First-principles data

AlCoRuTa [#99] by DFT (r2SCAN) => enthalpy of formation -0.48 eV per atom
rock-salt barium selenide [#225] by TASK => calculated band gap 3.49 eV [measured: band gap 3.6 eV]
Mn<sub>2</sub>CdSiO<sub>6</sub> [#164] by PET-OMat-S (machine-learned potential) (remark: not the ground state) => atomic volume 11.5 Å^3/atom
SiGe [R-3m], +1.5% uniaxial strain along [0001] by DFT (LDA) (remark: doubtful: the gap is so narrow that the bands may be inverted) => orientationally averaged effective hole mass (harmonic average) 0.153 m_0
rock-salt tin antimonide [#225] by DFT-PBEsol => atomic volume 28.2 Å^3/atom [measured: volume 28.79 Å³/atom (diffraction)]
orthorhombic calcium bromide, -1.2% isotropic strain within the (100) plane by DFT-PBEsol => atomic volume 31.6 Å^3/atom [measured: unstrained CaBr2 (Pnnm): volume 32.74 Å³/atom (diffraction)]
TaScC<sub>2</sub> [#166], -0.8% isotropic strain within the (0001) plane by PET-OMAD-S (machine-learned potential) => lowest optical-branch frequency at the BZ center (negative for an imaginary mode) 196.8 cm-1
InCa [#139] by DFT-PBEsol => average DOS within approximately ±0.4 eV of the Fermi level 0.451 states/eV per atom
MgNaHBr<sub>2</sub> [#10] by DFT-PBEsol => lowest optical-branch frequency at the BZ center (negative for an imaginary mode) 57.71 cm-1
V4AlSe8 [F-43m] by DFT (r2SCAN) (remark: doubtful: it includes the strain energy of another functional's geometry) => enthalpy of formation -0.97 eV per atom
MoW<sub>2</sub>S<sub>3</sub>Se<sub>3</sub> [#8], +1.5% isotropic strain within the (001) plane by HSE06@PBE => calculated band gap 1.25 eV
PbSc<sub>2</sub>S<sub>4</sub> [#62] by DFT-PBE => calculated band gap 1.64 eV
ordered Sc<sub>0.5</sub>Ga<sub>0.5</sub>N [#166], +1.5% [11-20] uniaxial strain by DFT-PBEsol => atomic volume 10.4 Å^3/atom
fcc calcium, at a pressure of 2 GPa by DFT-PBEsol => atomic volume 36.9 Å^3/atom [measured: Ca (Fm-3m) at ambient pressure: volume 43.63 Å³/atom (299 K, diffraction)]
Ga<sub>2</sub>InP<sub>2</sub>As [#156], at a pressure of 6 GPa by DFT-PBEsol => atomic volume 21.1 Å^3/atom
hafnium germanate (HfGeO<sub>4</sub>) [#65] by DFT-PBEsol => length of lattice vector a 6.535 Å, b-axis lattice constant 6.652 Å, c-axis length 3.050 Å, theoretical density 7.894 g/cc, mean NN distance 1.942 Å, shortest O–neighbor distance in the first coordination shell 1.897 Å